Computed values

Mg$_4$SSe$_2$Te (C2) by DFT-HSE06 → V/N 26.9 Å³/atom
Y$_4$CNS$_2$ (P2/m), (001)-plane biaxial strain: +1.6% by DFT-PBEsol → V/N 18.1 Å³/atom
SrCo$_2$GeP (Cm) by DFT-PBEsol → V/N 16.3 Å³/atom
Au$_2$As$_2$SeS (Pc) by rev-vdW-DF2 → V/N 22.6 Å³/atom
PbZn$_4$Te$_5$ (R-3m), at p = 1 GPa by DFT-PBEsol → V/N 24.1 Å³/atom
CdSn$_3$O$_4$ (I4mm), at p = 2 GPa by rVV10 → V/N 17.1 Å³/atom
Ag$_2$MgSiS$_2$Se$_2$ (C2) by DFT-r2SCAN → V/N 23.2 Å³/atom
Ta$_4$WC$_4$ (I4/m) by DFT-PBEsol → V/N 11.7 Å³/atom
SiBi$_4$Te$_7$ (P-3m1), (0001)-plane biaxial strain: +1.5% by r2SCAN+rVV10 → V/N 33.7 Å³/atom
Ir$_3$AgCu$_2$ (P3m1) by DFT-PBEsol → V/N 13.7 Å³/atom
AuCu$_2$GaS$_4$ (Ama2) by PET-OMAD-S (machine-learned potential) → V/N 18.6 Å³/atom
Sc$_4$PAsSb$_2$ (P2/m) by DFT-r2SCAN → V/N 22.4 Å³/atom
CuInSn6 (R-3), -1.2% uniaxial strain along [1-100] by DFT-HSE06 → V/N 26.0 Å³/atom
TaCoIrAl$_5$ (P2), chemically ordered, P2 by DFT-PBEsol → V/N 14.3 Å³/atom
ZrTi$_2$Pt$_3$Si$_3$ (P3m1), (0001)-plane biaxial strain: +2% by DFT-PBEsol → V/N 17.7 Å³/atom
η-AuSn$_4$ (Ccce), +1% uniaxial deformation along [010] by DFT-PBEsol → V/N 25.0 Å³/atom; vs experiment: unstrained AuSn4 (Aea2): volume = 24.84 Å³/atom (diffraction)